DFT results

Compound	Space group	Case	Functional	Remark	Result	experiment
γ-ZrH	-	at 3 GPa	LDA	without LO-TO splitting	highest optical phonon frequency at Γ 1415 1/cm	-
LaNi2ZnSi	I4mm	-	r²SCAN	-	V/N 16.9 Å3/atom	-
SrBaHf2O6	Fm-3m	-	MACE-MPA-0 (machine-learned potential)	-	arithmetic mean of the Voigt and Reuss shear moduli 98.65 GPa; isotropic Young's modulus in the Voigt–Reuss–Hill (VRH) scheme 246.1 GPa; single-crystal elastic constant C11 316.9 GPa; single-crystal elastic constant C12 84.76 GPa; single-crystal elastic constant C44 88.49 GPa; Hill-averaged Poisson ratio 0.247	-
β1-PdZn	-	-1% uniaxial strain along [100]	PBE	-	density of states within about 0.2 eV of the Fermi energy 0.222 states/eV per atom; average Fermi velocity 10.66 10⁵ m/s; ΔE vs. the undeformed cell 0.714 meV/atom; tension-positive uniaxial stress -1.441 GPa	-
layered perovskite Sr2RuO4	I4/mmm	-	PBEsol	-	V/N 13.3 Å3/atom	volume 13.75 Å³/atom (diffraction)
B1 TiC	-	-	rev-vdW-DF2	-	density of states within about 0.2 eV of the Fermi energy 0.147 states/eV per atom	-
Li2Be2CS	P4mm	-	GW (G₀W₀@LDA)	-	computed band gap 2.38 eV	-
β-Ti	-	-	PBE	-	density of states within about 0.2 eV of the Fermi energy 2.300 states/eV per atom; average Fermi velocity 2.957 10⁵ m/s	-
W3S5Se	Cm	+1% biaxial strain in the (001) plane	PBE+D3(BJ)	without LO-TO splitting	highest optical phonon frequency at Γ 419 1/cm	-
SnZrGe2Si2N8	Pm	-1.5% biaxial strain in the (010) plane	PBE	-	computed direct band gap 1.947 eV	-
InGaSb2	P3m1	-1% uniaxial strain along [11-20]	PET-OMAD-S (machine-learned potential)	-	ΔE vs. the undeformed cell 0.544 meV/atom; tension-positive uniaxial stress -0.565 GPa	-
SnPt2Se6	P-3m1	+3% uniaxial strain along [0001]	LDA	-	density of states within about 0.2 eV of the Fermi energy 0.164 states/eV per atom	-
Mg3Zn2S5	Immm	-3% uniaxial strain along [010], other dimensions held	PET-OMat-S (machine-learned potential)	-	ΔE vs. the undeformed cell 7.255 meV/atom; tension-positive uniaxial stress -4.780 GPa	-
paraelectric LiNbO3	R-3c	at 5 GPa	PBEsol	doubtful	orientationally averaged effective hole mass (harmonic average) 1.696 m_0	-
InGa2PAs2	P3m1	-	LDA	-	single-crystal elastic constant C44 34.39 GPa; Hill-averaged Poisson ratio 0.268; calculated Vickers hardness (empirical relation) 5.900 GPa; polycrystalline longitudinal elastic wave velocity vl 4.849 km s⁻¹; polycrystalline transverse sound velocity 2.731 km s⁻¹; θD from elastic constants 318.1 K	-
ZrTe2I2	-	two-dimensional structure	PBEsol	-	VBM depth below vacuum 5.33 eV	-
ZnS	P6422	-	PBE	-	lowest zone-center optical phonon frequency (negative if imaginary) 55.91 1/cm	-
Ta3W2C5	Immm	+1% biaxial strain in the (001) plane	PBE	-	V/N 11.0 Å3/atom	-
HfSn3O8	I-42m	-	PBEsol	-	electron effective mass 0.22 m_0	-
WTiMoS6	-	two-dimensional structure, +1% uniaxial strain in its plane, at right angles to a shortest lattice vector, other dimensions held	CHGNet 0.3.0 (machine-learned potential)	-	ΔE vs. the undeformed cell 0.779 meV/atom; σ2D (uniaxial, tensile positive) 0.855 N/m	-
Ga4Al2P3As3	P3m1	-	RPBE	-	electron effective mass 0.16 m_0	-
Ca5V5O14	P1	-	r²SCAN	-	highest spin moment of any atom 2.030 μB	-
zincblende AlP	F-43m	-	SevenNet-l3i5 (machine-learned potential)	-	V/N 20.8 Å3/atom	-
Ti2MoAlC2	P6_3mc	at 2.5 GPa	r²SCAN	-	density of states within about 0.4 eV of the Fermi energy 0.332 states/eV per atom	-
HfTiSnSiO8	Pmmm	-	PBEsol	-	electron effective mass 0.81 m_0	-
CrSi2	P6422	-	PBE	-	arithmetic mean of the Voigt and Reuss shear moduli 157.0 GPa; isotropic Young's modulus in the Voigt–Reuss–Hill (VRH) scheme 371.9 GPa; single-crystal elastic constant C11 403.4 GPa; single-crystal elastic constant C12 65.98 GPa; single-crystal elastic constant C13 105.2 GPa	shear modulus 147 GPa, Young's modulus 354.6 GPa, C11 372.2 GPa (single crystal), C12 45.3 GPa (single crystal), C13 82.6 GPa (single crystal)
WS3	Pm-3m	-	rSCAN	-	computed band gap 0.00 eV	-
Mo	P63/mmc	-	PBE	-	density of states at the Fermi level 1.293 states/eV per atom; average Fermi velocity 5.277 10⁵ m/s; structural energy difference ΔE relative to the bcc phase 439.4 meV/atom	-
Zn4TeSeS2	Cm	-	revPBE	doubtful	orientationally averaged effective hole mass (harmonic average) 0.316 m_0	-
Sn4S5Se3	Cm	-	MACE-MPA-0 (machine-learned potential)	without LO-TO splitting	highest optical phonon frequency at Γ 290 1/cm	-
Ge4SSe3	Pm	-	PBE	-	electron effective mass 0.25 m_0	-
Ge7C	Cm	-	r²SCAN	doubtful: it includes the strain energy of another functional's geometry	E_f 0.28 eV per atom	-